Computed values

PET-OMat-S (machine-learned potential) gives GaCo4U (F-43m, cubic) an atomic volume of 13.2 A^3/atom.

r2SCAN gives Al2STe2 (Imm2, orthorhombic) an atomic volume of 29.6 A^3/atom.

Experiment gives SrF2 (Fm-3m) at ambient pressure a volume of 16.26 Å³/atom (diffraction). PBEsol gives Ni2In-type strontium fluoride (at 6 GPa) an atomic volume of 12.9 A^3/atom.

r2SCAN predicts that NbTaZr (P3m1, trigonal) has an atomic volume of 19.5 A^3/atom.

LDA gives BaCdAsF (P4/nmm) (-1.5% uniaxial strain along [001]) an atomic volume of 21.7 A^3/atom.

As measured, CsPbF3 (Pm-3m) has a volume of 21.77 Å³/atom (diffraction). PBEsol gives cubic CsPbF3 (Pm-3m) an atomic volume of 22.2 A^3/atom.

SevenNet-l3i5 (machine-learned potential) gives Ga3AlNSb3 (R3m) an atomic volume of 24.4 A^3/atom.

PBEsol gives AlMoVGe3 (Cm, monoclinic) an atomic volume of 14.6 A^3/atom.

TM gives ordered Sn0.5Ge0.5Se (C2/m, monoclinic) (+2% uniaxial strain along [0001]) an atomic volume of 24.0 A^3/atom.

HISS+SOC predicts that Ca5Ga4Pb (P4/mmm) has an atomic volume of 25.9 A^3/atom.

HSE06 gives BiSnIn3 (P2_1/m, monoclinic) an atomic volume of 28.5 A^3/atom.

In experiments on unstrained CH7N7O4 (Pc), the volume is 9.59 Å³/atom (293 K, diffraction). r²SCAN+D3(BJ) gives CH7N7O4 (Pc, monoclinic) (-1% biaxial strain in the (001) plane) an atomic volume of 8.9 A^3/atom.

r2SCAN predicts that TaBi2NaO6 (R3, rhombohedral) (R3 order with 50% unlike pairs) has an atomic volume of 14.2 A^3/atom.

PBEsol predicts that WTiZr2N4 (C2/m, monoclinic) (-0.5% biaxial strain in the (100) plane) has an atomic volume of 10.6 A^3/atom.

r2SCAN gives Zr8Cu2AsP (P4/m) (at 10 GPa) an atomic volume of 17.9 A^3/atom.

PET-OMat-S (machine-learned potential) predicts that Hg5FeZr6 (Immm, orthorhombic) has an atomic volume of 21.1 A^3/atom.

BEEF-vdW gives NiTi7 (I4/mmm, tetragonal) an atomic volume of 16.2 A^3/atom.

r2SCAN predicts that B2SbAs (Cm) (+3% uniaxial strain along [100]) has an atomic volume of 16.2 A^3/atom.

Experimentally, LuVO4 (I41/amd) has a volume of 12.80 Å³/atom (298 K, diffraction). PET-MAD-S 1.6 (machine-learned potential) gives scheelite-type LuVO4 (I41/a) an atomic volume of 11.3 A^3/atom.

MACE-MPA-0 (machine-learned potential) gives Sn3Pd2RhY2La (Amm2, orthorhombic) an atomic volume of 22.8 A^3/atom.

r2SCAN predicts that BiLi3Se4 (I-42m, tetragonal) has an atomic volume of 25.9 A^3/atom.

Experiment gives CO2 (Pa-3) at ambient pressure a volume of 14.82 Å³/atom (150 K, diffraction). PET-OMAD-S+D3(BJ) (machine-learned potential) predicts that CO2 (carbon dioxide) (R-3c, rhombohedral) (at 4 GPa) has an atomic volume of 11.3 A^3/atom.

PET-MAD-S 1.6 (machine-learned potential) predicts that SbTeSe3 (P2_1/m, monoclinic) (at 6 GPa) has an atomic volume of 24.7 A^3/atom.

rev-vdW-DF2 predicts that ordered WSe1.25Te0.75 (Cm, monoclinic) (+2.4% uniaxial strain along [010]) has an atomic volume of 22.8 A^3/atom.